First-principles data

r²SCAN gives Y4SbS2 in Cmcm a B0 of 81 GPa.
r²SCAN+U+rVV10 predicts that a (11-1) slab of cryolite-type Na3CuF6 has a γ_surf of 0.8 J m⁻².
r²SCAN predicts that the (111) surface of Ca2ZrO4 in Pbam has a γ_surf of 1.2 J m⁻².
r²SCAN predicts that the (010) surface of Y5Sn4 in Pnma has a WF of 4.6 eV.
r²SCAN gives FeNiP in P-62m a largest atom-resolved magnetic moment of 2.63 μ_B, a volume magnetization μ0M of 0.00 T, a Fermi-level spin polarization magnitude of 0.00 % and an energy by which FM order is favored over the best competing order of -65 meV per magnetic atom.
the study of doping limits (r²SCAN, against HSE06's band edges) gives chalcopyrite BeGeAs2 an EC − EF at the n-type doping limit of 0.136 eV and a p-type Fermi level limit above Ev of -0.46 eV.
r²SCAN predicts that pyrochlore Gd2Zr2O7 has a formation energy per atom of -3.7 eV per atom.
HSE predicts that Ba2MnO3 in C2/c has a theoretical Eg of 3.5 eV.
an estimate of Ce³⁺'s light (r²SCAN+U ΔSCF and a learned potential's force constants) gives BaZnGeS4 in I222 a Ce(III) luminescence Stokes shift (est.) of 0.14 eV and a predicted full width at half maximum of each of the two Ce³⁺ emission sub-bands at 300 K of 147 meV.
GGA-PBEsol predicts that ζ′-Au5Sn has a B0 of 146 GPa.
r²SCAN gives Ca2ZnGa3 in Cm a formation energy per atom of -0.5 eV per atom.
r²SCAN+rVV10 predicts that LiAsO3 in C2/c has a formation energy per atom of -1.7 eV per atom.
optB86b-vdW gives Cs2AgBiF6 in Fm-3m an average volume per atom of 21 A^3/atom.
r²SCAN predicts that Pd3In in Pm-3m has a theoretical Eg of 0.0 eV.
r²SCAN predicts that Zr5VSb2 in I4/mcm has a total magnetic moment per atom of 0.0 μB per atom.
QSGW predicts that In2Te5(I) has a theoretical Eg of 1.5 eV.
r²SCAN+U gives V4Mo2O13 in P1 a density of 4.25 g/cm³.
r²SCAN gives Co5Si3 in P63/mcm a total magnetic moment per atom of 0.6 μB per atom.
an optimally tuned hybrid (PBE-based) predicts that MgAl2Te4 in I-4 has a short-range HFX fraction αSR (tuned) of 38.3 % and a position variance ⟨r²⟩ − ⟨r⟩² of the tuning Wannier function of 2.92 Å².
r²SCAN predicts that CaV2O4 in Pnma has a theoretical minimum vertical gap between the valence and conduction bands of 0.65 eV. Experimentally, it has an optical gap of 0.07 eV (calcium ferrite type, polycrystal, optical conductivity).
HSE predicts that Pr3Si2S8Br in C2/c (remark: 4f levels left out) has a theoretical minimum vertical gap between the valence and conduction bands of 3.67 eV and a theoretical band gap in the presence of spin-orbit coupling of 3.62 eV.
PBEsol's harmonic phonons gives Zn2GeS4 in I-42m a zero-point renormalization of the band gap at fixed lattice parameters of -136 meV and a band gap renormalization at 300 K (fixed lattice) of -276 meV.
r²SCAN predicts that a v(Mg)^{×} center in LaMg3Rh in P21/m has a vacancy-induced change in total magnetic moment of 0.00 μ_B.
r²SCAN gives La7LuInAl7O24 in P1 a G of 111 GPa and an elastic modulus (E) of 279 GPa.
LDA gives Mg2HgS3 in Fdd2 a theoretical Eg of 1.7 eV.
r²SCAN gives Zr3CdC2 in P63/mmc a B0 of 133 GPa.
r²SCANh gives Mn2SiO4 in Pnma a total magnetic moment per atom of 0.0 μB per atom.
r²SCAN predicts that UPt4 in Imma has an average volume per atom of 18 A^3/atom.
r²SCAN gives a (331) slab of L21 Cu2MnSn a γ_surf of 1.0 J m⁻².
r²SCAN predicts that a (101) slab of Ir2NiSi in I4/mcm has a γ_surf of 2.4 J m⁻².
r²SCAN gives Rb2K3AuAs2 in P63/mmc a density of 3.66 g/cm³, an energy above the lowest-energy combination of other phases of 2 meV/atom and an atomisation energy per atom of 2.20 eV per atom.
r²SCAN+rVV10 predicts that a v(Cd)^{×} center in ordered Mg0.25Cd0.25Zn0.5S in I-42m has a vacancy-induced change in total magnetic moment of 0.00 μ_B.